The (010) surface of TiSnO4 (Cmmm) was studied in r2SCAN+rVV10, where its ionization energy equals 7.48 eV. Within r2SCAN, Y2RuGa4Ge2 (I4/mmm) is found to have a phonon-limited resistivity at 300 K along the best direction in r2SCAN of 38.45 μΩ cm. The (1 1 0) surface of LaZrSbO₆ (Pna2₁) was studied in r2SCAN, where its surface energy equals 1.34 J/m². LaMn₄Al₈ (I4/mmm) was studied in r2SCAN, where its volume equals 16.2 Å³ per atom. Within HSE06+D3, BaSnS₃ (Pnma) is found to have a formation energy of -1.39 eV per atom. Within Slack's formula on r2SCAN's elastic constants, CdGeO₃ (C2/c) is found to have a lattice thermal conductivity at 300 K by Slack's formula of 1.9 W/(m K). Within DD-RSH-CAM with spin-orbit coupling, In₂AlP₃ (Imm2) is found to have a calculated excess of the least direct gap over the band gap by DD-RSH-CAM of 0.00 eV. Within Boltzmann equation in the hybrid HSE06, CaSnSiO5 (C2/c) is found to have a mean width of the phonons, as a share of their frequency, in HSE06 at 300 K of 9.7 %. Within r2SCAN, TiIr3Al2 (P4/mmm) is found to have a bulk modulus of 250 GPa. RbSmS₂ (R3̄m) was studied in r2SCAN+rVV10, where its density equals 4.42 g/cm³ and its energy above competing phases equals -173 meV/atom. spinel CdGa₂O₄ was studied in r2SCAN, where its calculated band gap equals 2.35 eV. In the lab, it shows a band gap of 3.5 eV (powder, diffuse reflectance). monoclinic CoV₂O₆ was studied in HSE06, on the structure from r2SCAN+U, where its electronic permittivity equals 5.04. AgZnGaTe₃ (Cm) was studied in Boltzmann equation in the hybrid HSE06, where its share of the lattice thermal conductivity that is tunnelling between modes at 300 K by the Boltzmann equation in HSE06 equals 1.86 %, its ratio of the best direction's lattice thermal conductivity to the worst's at 300 K by the Boltzmann equation in HSE06 equals 1.30, its lattice thermal conductivity in its worst direction at 300 K by the Boltzmann equation in HSE06 equals 2.85 W/(m K), its mean width of the phonons, as a share of their frequency, at 300 K by the Boltzmann equation in HSE06 equals 2.00 % and its mean lattice thermal conductivity in HSE06 at 300 K equals 3.25 W/(m K). Within r2SCAN, SrGa₂Al₂ (I4/mmm) is found to have a formation energy of -0.43 eV per atom. Ga₂Si₄O₁₁ (P1) was studied in r2SCAN, where its electronic permittivity by r2SCAN equals 2.51. LuBi₃O₆ (R3̄) was studied in G₀W₀@r2SCAN, with spin-orbit coupling where it matters, averaged at 300 K, over all directions, where its mean hole mass by G0W0 equals 5.61 mₑ. NdYCl₃ (C2/m) (start: r²SCAN) was studied in GW (G₀W₀@r2SCAN) (remark: 4f levels left out), where its calculated band gap equals 1.32 eV. Within ensemble Monte Carlo (on r2SCAN's valleys corrected by HSE06, with an input set by hand), Ba₂ZnAs₂ (Ibam) (bands: hse06, direction: fastest, kelvin: 300, field: 100, length: 50, screening: 0.022) (remark: with an input chosen by hand) is found to have a maximum drift velocity of electrons of 0.40 10⁷ cm/s, a field at which electrons reach 90% of their maximum velocity of 43 kV/cm, a fall of the electrons' velocity between the field of its maximum and twice that field of 16 %, a drift velocity of electrons at 100 kV/cm of 0.37 10⁷ cm/s, a mean energy of electrons at 100 kV/cm of 0.324 eV and a mean velocity of electrons over their first 50 nm at 100 kV/cm of 0.58 10⁷ cm/s. Within r2SCAN, Ba₄Bi₂O (I4mm) is found to have a bulk modulus of 32 GPa. Rb3Cd7 (Cmmm) was studied in r2SCAN, where its shear modulus equals 8 GPa and its Young's modulus equals 21 GPa. LiMnVO₄ (Cmcm) was studied in Boltzmann equation in r2SCAN+U (remark: without scattering by spins), where its ratio of the lattice thermal conductivity in r2SCAN+U at 300 K in the best direction to that in the worst equals 1.24, its lattice thermal conductivity in r2SCAN+U at 300 K in the worst direction equals 5.55 W/(m K) and its mean lattice thermal conductivity at 300 K by the Boltzmann equation in r2SCAN+U equals 6.16 W/(m K). Within r2SCAN, SrGe4O9 (P321) is found to have a volume of 12.7 Å³ per atom. In the lab, SrGe4O9 (P321) shows a volume of 12.60 Å³/atom (293 K, diffraction). The (0 1 0) surface of Mn₂CoSn₃ (Cmmm) was studied in r2SCAN, where its work function equals 4.28 eV. Within HSE06, Ag₂HgSnTe₃S (Cm) is found to have a calculated band gap of 0.55 eV. Within r2SCAN, the (1 0 0) surface of Mo₇Tc (P4/mmm) is found to have a surface energy of 2.97 J/m². Ag₂ZnSiSe₂S₂ (C2) was studied in r2SCAN, where its formation energy equals -0.51 eV per atom. CuSe₃Br (Pmna) was studied in phonons at Γ and the response to a field (r2SCAN+rVV10), where its static permittivity, as AMSET was given it equals 10.0 and its polar phonon's effective energy equals 13 meV. Within r2SCAN, the (221) surface of Er3AlC (Pm-3m) is found to have a surface energy of 1.58 J/m². Within r2SCAN+rVV10, ordered CdTe₀.₂₅Se₀.₇₅ (I4̄2m) is found to have a shear modulus of 14 GPa and a Young's modulus of 39 GPa. Within r2SCAN, the (11-20) surface of Zr9Re4P (P63/mmc) is found to have a surface energy of 1.97 J/m². Within r2SCAN, Mg₄Ir₇As₆ (Im3̄m) is found to have a width of the hyperbolic range of photon energy of 0.00 eV, a chroma C* of 8, a lightness L* of 75, a redness a* of -1, a yellowness b* of 8 and a least plasma energy over polarisations of 2.78 eV. Ba₂HgO₂Cl₂ (C2/m) was studied in HSEsol, of the electrons alone, at long wavelengths, where its birefringence equals 0.054 and its refractive index equals 1.831.